Ir2NiRu3 [P3m1], (11-20) facet, film 4.0 angstroms in thickness by HSE06 hybrid DFT => calculated band gap 0.0 eV
FeGeRh2 [I4/mmm], (100) facet, film 4.0 angstroms in thickness by HSE06 hybrid DFT => calculated band gap 0.0 eV
Sn5STe4 [R-3m], (11-20) surface, 6.6 Å film by r2SCAN meta-GGA => calculated band gap 0.3 eV
TaNbC2 [R3m], (11-20) surface, 4.6 Å film by HSE12s+SOC => calculated band gap 0.0 eV
ordered In0.8Ga0.2N [Imm2], (100) facet, film 6.9 angstroms in thickness by r²SCAN+SOC => calculated band gap 0.9 eV [measured: In0.8Ga0.2N (alloy, P63mc): band gap = 0.98 eV (film, 10 K, photoluminescence)]
Co2Ni3V4 [Fmm2] by DFT (PBEsol) => calculated band gap 0.0 eV
La5NS4 [I4/mmm], (110) surface, 8.6 Å film by r2SCAN meta-GGA => calculated band gap 0.0 eV
CrB-type GeY [Cmcm], (110) facet, film 7.9 angstroms in thickness by HSE06 hybrid DFT => calculated band gap 0.0 eV [measured: bulk GeY (Cmcm): band gap = 0 eV (metallic, no gap)]
PdSn4 [P4/nbm], (100) facet, film 12.9 angstroms in thickness by HISS => calculated band gap 0.0 eV
La2PAs [R-3m] by LDA+SOC => calculated band gap 0.0 eV
Co3Ru5 [P3m1], (11-20) facet, film 6.6 angstroms in thickness by HSE06 hybrid DFT => calculated band gap 0.0 eV
Pb3SeSn3Te5 [P2/m] by DFT-LDA => calculated band gap 0.0 eV
FeGa2Ir3 [P4/mmm] by r2SCAN meta-GGA => calculated band gap 0.0 eV
Mg3SSe2 [Cc] by r²SCAN+rVV10 => calculated band gap 3.4 eV
Cu3Ni6SbSn2 [P-3m1] by HSE06 hybrid DFT => calculated band gap 0.0 eV
AsC2Hf4S [P-6m2], (11-20) facet, film 8.4 angstroms in thickness by HSE06 hybrid DFT => calculated band gap 0.0 eV
Ir2Si2Sr, (100) film, approximately 8 Å thick, indexed in the ordered unit cell, with Ru on the outermost Ir sites by HISS => calculated band gap 0.0 eV
Al2AuPd [Pmn2_1] by DFT (PBEsol) => calculated band gap 0.0 eV
ordered CdS0.2Se0.8 [I-4], (100) facet, film 9.5 angstroms in thickness by HSE06 hybrid DFT => calculated band gap 1.7 eV
Al2CaPd3 [P6/mmm] by HSEsol => calculated band gap 0.0 eV
Zn4SSe3 [Cm] by LC-ωPBE => calculated band gap 7.3 eV
InSe3Y [P3m1] by N12-SX => calculated band gap 1.5 eV
Co2PdTi2 [P4/mbm], (100) facet, film 13.5 angstroms in thickness by HSE06 hybrid DFT => calculated band gap 0.0 eV
Al4Cu2Ti [R3m], (11-20) facet, film 7.0 angstroms in thickness by DFT (PBEsol) => calculated band gap 0.0 eV
AgAl2PtTi2 [P-6m2], (11-20) facet, film 4.4 angstroms in thickness by r2SCAN meta-GGA => calculated band gap 0.0 eV
CdIn4SSb4 [R3m], (11-20) facet, film 4.5 angstroms in thickness by HSEsol => calculated band gap 1.7 eV
InZr5 [Cmmm], (100) facet, film 8.8 angstroms in thickness by vdW-DF => calculated band gap 0.0 eV
CaO6SeSi [P312] by DFT (PBEsol) => calculated band gap 3.0 eV
Br6Tl2Zr [R-3], sheet, thickness of 3 layers by DFT-LDA => calculated band gap 2.5 eV
Li2RaS4Si [I-42m], (100) facet, film 6.6 angstroms in thickness by DFT (PBEsol) => calculated band gap 2.9 eV
HgNa2Se2 [I4/mmm], (100) facet, film 10.6 angstroms in thickness by TASK => calculated band gap 1.3 eV
GeMoRh6 [P4/mmm] by r2SCAN meta-GGA => calculated band gap 0.0 eV